| Formula | Space group | Case | expt. | Functional | Remark | Result |
|---|---|---|---|---|---|---|
| lithium beryllium arsenide LiBeAs | P6_3mc, hexagonal | neutral Be antisite on the Li site (Be_Li), 72-atom simulation cell | - | DFT-LDA | doubtful | calculated widest gap near the Fermi level 0.459 eV |
| NaFr2AsBr6 | Fm-3m, cubic | substitutional P on the As site (P_As), 1 of 4 replaced | - | HSE06 hybrid DFT | - | calculated widest gap near the Fermi level 3.055 eV; calculated gap between filled and empty levels 3.055 eV |
| TiLiP2O7 | P2_1, monoclinic | - | - | r2SCAN+rVV10 | - | calculated widest gap near the Fermi level 3.337 eV; calculated gap between filled and empty levels 0.902 eV |
| rock-salt SrO | Fm-3m | - | band gap 6.0 eV (NaCl type, approximate) | SOGGA11 | - | calculated widest gap near the Fermi level 3.386 eV; calculated gap between filled and empty levels 3.386 eV |
| cubic NiGdSb | - | substitutional Hf on the Gd site (Hf_Gd), 1 of 8 replaced | - | DFT (PBEsol) | - | calculated widest gap near the Fermi level 0.316 eV; calculated gap between filled and empty levels 0.000 eV |
| cesium gold hydride Cs2AuH5 | I4mm, tetragonal | - | - | r2SCANh | doubtful | calculated widest gap near the Fermi level 2.195 eV |
| LiLuS2 | R-3m | As substituting for S, 1 in 14 | - | DFT (PBEsol) | - | calculated widest gap near the Fermi level 1.071 eV; calculated gap between filled and empty levels 0.000 eV |
| Sb6S4Se2Te3 | - | sheet | - | HISS | - | calculated widest gap near the Fermi level 1.204 eV; calculated gap between filled and empty levels 1.204 eV |
| ordered AlP0.8Sb0.2 | Cm, monoclinic | substitutional Ga on the Al site (Ga_Al) (site 5 of 5), 1 of 25 replaced | - | HSE06 hybrid DFT | - | calculated widest gap near the Fermi level 1.262 eV; calculated gap between filled and empty levels 1.262 eV |
| Cs2SrMgBi2 | P-4m2 | - | - | DD-r2SCANH | - | calculated widest gap near the Fermi level 1.462 eV; calculated gap between filled and empty levels 1.462 eV |
| cinnabar-type HgO | - | substitutional Fe on the Hg site (Fe_Hg), 1 of 12 replaced | undoped HgO (Pnma): band gap 1.9 eV (powder) | DD-r2SCANH | doubtful: the moment doesn't fit the electron count, so bands are partly filled on this k-mesh | calculated widest gap near the Fermi level 1.341 eV; calculated gap between filled and empty levels 0.000 eV; net spin moment of the cell 4.5 μB; largest spin moment on one atom 3.956 μB |
| silver zinc chloride Ag2ZnCl4 | I-4, tetragonal | substitutional Se on the Cl site (Se_Cl), 12.5% Se doping | - | HSE06 hybrid DFT | doubtful: the cells may differ in a second way, such as a distortion that only some of them made, so their differences needn't come from the stated change | calculated widest gap near the Fermi level 1.630 eV; calculated gap between filled and empty levels 1.384 eV; largest spin moment on one atom 0.530 μB |
| CsRb4Br5 | Immm | K substituting for Rb (site 2 of 2), 1 in 12 | - | HSE06 hybrid DFT | - | calculated widest gap near the Fermi level 5.435 eV; calculated gap between filled and empty levels 5.435 eV |
| orthorhombic CuGeO3 | - | substitutional Pd on the Ge site (Pd_Ge), 12.5% Pd doping | undoped CuGeO3 (orthorhombic chain germanate, Pmma): band gap 3.5 eV (optical absorption) | rVV10 | not the ground state | calculated widest gap near the Fermi level 0.232 eV; calculated gap between filled and empty levels 0.232 eV |
| ordered Cd0.625Zn0.375Se | Cm, monoclinic | neutral Cd antisite on the Zn site (Cd_Zn) (site 1 of 3), 32-atom simulation cell | - | HSE06 hybrid DFT | - | calculated widest gap near the Fermi level 1.705 eV; calculated gap between filled and empty levels 1.705 eV |
| intermetallic TaIrCoAl | R3m, rhombohedral | neutral vacancy on the Ir sublattice (V_Ir), 32-atom simulation cell | - | HSE06 hybrid DFT | - | calculated widest gap near the Fermi level 0.488 eV; calculated gap between filled and empty levels 0.000 eV; net spin moment of the cell 1 μB; largest spin moment on one atom 1.823 μB |
| silver indium gallium telluride AgInGa4Te8 | C2, monoclinic | substitutional Cd on the Ga site (Cd_Ga) (site 2 of 3), 12.5% Cd doping | - | HSE06 hybrid DFT | doubtful: a hybrid seldom loses a moment, so this one has probably kept a false state from its start | calculated widest gap near the Fermi level 0.675 eV; calculated gap between filled and empty levels 0.000 eV; net spin moment of the cell 0.000 μB; largest spin moment on one atom 0.000 μB |
| ordered AlAs0.4Sb0.6 | R3m, rhombohedral | neutral As antisite on the Sb site (As_Sb) (site 2 of 3), 40-atom simulation cell | - | DFT-LDA | - | calculated widest gap near the Fermi level 0.550 eV; calculated gap between filled and empty levels 0.550 eV |
| GeCu2O4 | C2/c | Ag substituting for Cu, 1 in 8 | - | HSE06 hybrid DFT | - | calculated widest gap near the Fermi level 2.287 eV; calculated gap between filled and empty levels 2.287 eV; net spin moment of the cell 2 μB; largest spin moment on one atom 0.762 μB |
| HgZn3S3Se | R3m | - | - | ωB97X | - | calculated widest gap near the Fermi level 6.385 eV; calculated gap between filled and empty levels 6.385 eV |
| Sr4PSbI2 | P2/m, monoclinic | - | - | r2SCAN meta-GGA | - | calculated widest gap near the Fermi level 1.423 eV; calculated gap between filled and empty levels 1.423 eV |
| radium indium phosphide RaIn2P2 | P6_3/mmc, hexagonal | neutral P antisite on the In site (P_In), 30-atom simulation cell | - | r2SCAN meta-GGA | - | calculated widest gap near the Fermi level 0.395 eV; calculated gap between filled and empty levels 0.395 eV |
| AlGaPSb | Pm, monoclinic | neutral Sb antisite on the P site (Sb_P) (site 3 of 3), 24-atom simulation cell | - | HSE06 hybrid DFT | - | calculated widest gap near the Fermi level 0.630 eV; calculated gap between filled and empty levels 0.630 eV |
| BiMg2AsO6 | Cmcm, orthorhombic | substitutional P on the O site (P_O) (3-fold site), 4.17% P doping | - | DD-r2SCANH | doubtful | calculated widest gap near the Fermi level 3.357 eV |